Calculated properties

| crystal | symmetry | system | method | remark | result | expt. |
|---|---|---|---|---|---|---|
| stage-1 LiC6 | - | +1.5% (0001) biaxial strain | PBEsol | - | lattice constant a 4.374 Å; lattice constant c 3.652 Å; density 2.168 g/cm³; mean distance to the nearest neighbour 1.581 Å; shortest distance from Li to its first shell of neighbours 2.338 Å; longest distance from Li to its first shell of neighbours 2.338 Å | unstrained LiC6 (P6/mmm): a = 4.32, c = 3.7 Å (in situ neutron powder diffraction) |
| PbHgS2 | P3m1 | - | rev-vdW-DF2 | - | volume 31 Å³ per atom | - |
| monoclinic Cd2Zn4S3Te3 | Cm | +2% (001) biaxial strain | MACE-MPA-0 (machine-learned potential) | - | energy relative to the unstrained cell 4.084 meV/atom; mean in-plane stress, positive in tension 1.217 GPa | - |
| cubic GdPtHgMg | F-43m | at a pressure of 4.5 GPa | r2SCAN | - | calculated band gap 0.0 eV | - |
| orthorhombic Ni2CuIn | Amm2 | - | PET-OMat-S (machine-learned potential) | - | formation energy -0.1 eV per atom | - |
| MoReS4 | - | sheet, +2.4% biaxial strain in its plane | PBE | - | work function 4.4 eV | - |
| rhombohedral Ga4TeSeS2 | R3m | - | PBE+D3(BJ) | - | calculated band gap 0.4 eV | - |
| rhombohedral Mg2PCl | R3m | -2.4% (0001) biaxial strain | MACE-MPA-0 (machine-learned potential) | - | energy relative to the unstrained cell 8.624 meV/atom; mean in-plane stress, positive in tension -2.284 GPa | - |
| LiMgP | P4/nmm | - | PBE+D3(BJ) | doubtful | density of states within about 0.2 eV of the Fermi level 0.041 states/eV per atom | - |
| GeCrTe3 | - | sheet, +1.2% biaxial strain in its plane | revPBE | - | net magnetic moment 0.6 μB per atom | - |
| trigonal Mo2S3Se | P3m1 | uniaxial [0001] strain of -3% | PBE+D3(BJ) | - | lattice constant a 3.185 Å; lattice constant c 11.86 Å; density 5.849 g/cm³; mean distance to the nearest neighbour 2.418 Å; shortest distance from Mo to its first shell of neighbours 2.394 Å; longest distance from Mo to its first shell of neighbours 2.515 Å | - |
| antifluorite Be2C | - | uniaxial [111] strain of -1.5% | HSE06@PBE | - | calculated band gap 1.9 eV | - |
| CrH2 | Fm-3m | - | r2SCAN | not the ground state; doubtful | bulk modulus 79 GPa | - |
| hexagonal Mn3Fe3GaBi | P-6m2 | uniaxial [0001] strain of -3%, laterally clamped | PBE | - | mean distance to the nearest neighbour 2.506 Å; shortest distance from Ga to its first shell of neighbours 2.645 Å; longest distance from Ga to its first shell of neighbours 2.723 Å | - |
| layered LiCoO2 | R-3m | uniaxial [0001] strain of +4.5%, laterally clamped | PBEsol | without LO-TO splitting | highest zone-center phonon frequency 567 cm⁻¹ | unstrained LiCoO2 (rhombohedral layered, R-3m): highest zone-centre phonon 595 cm⁻¹ (Raman spectroscopy) |
| alpha-Ti | - | uniaxial [11-20] strain of +4.5%, laterally clamped | PBEsol | doubtful | energy relative to the unstrained cell 15.24 meV/atom | - |